First-principles data

HSE06 run on ZnBe3Te4 (space group I-42m) finished: calculated minimum direct energy gap = 2.75 eV
r²SCAN+rVV10 run on β-Ga2O3 finished: calculated minimum direct energy gap = 3.07 eV [experiment: smallest direct gap = 4.76 eV (β, monoclinic)]
r2SCAN run on rhombohedral CsBe2(BO3)F2 (space group R32) finished: calculated minimum direct energy gap = 6.69 eV [experiment: optical gap = 8.23 eV (UV absorption edge)]
PBE run on orthorhombic LuSeF (space group Cmcm) finished: calculated minimum direct energy gap = 3.02 eV
HSE06 run on orthorhombic MgH2 (space group Pbcn) finished: calculated minimum direct energy gap = 5.33 eV
HSE06 run on orthorhombic HfSiTe4 (space group Cmc2_1) finished: calculated minimum direct energy gap = 0.91 eV
HSE06 run on trigonal LiMnAuTe2 (space group P3m1) finished: calculated minimum direct energy gap = 1.20 eV
HSE06 run on trigonal Cs3Sb2I6Cl3 (space group P3m1) finished: calculated minimum direct energy gap = 2.42 eV
r²SCAN+rVV10 run on BrCl6 (space group P622) finished: calculated minimum direct energy gap = 2.25 eV
HSE06 run on full-Heusler Na2TlSb finished: calculated minimum direct energy gap = 0.84 eV, mass density = 5.72 g/cm³, formation energy ΔE_cp relative to the most competing phases = 10 meV atom⁻¹
HSE06 run on double perovskite NaBa2IO6 finished: calculated minimum direct energy gap = 4.39 eV
HSE06 run on monoclinic RbAgCd3Te4 (space group Cm) finished: calculated minimum direct energy gap = 1.41 eV
HSE06 run on tetragonal Ba3InSe4Cl (space group I4/mcm) finished: calculated minimum direct energy gap = 3.37 eV
HSE06 run on orthorhombic SrZrO3 (space group Pnma) finished: calculated minimum direct energy gap = 5.34 eV
HSE06 run on monoclinic K4P2S6 (space group C2/m) finished: calculated minimum direct energy gap = 4.18 eV
r²SCAN+rVV10 run on orthorhombic KP (space group P2_12_12_1) finished: calculated minimum direct energy gap = 1.37 eV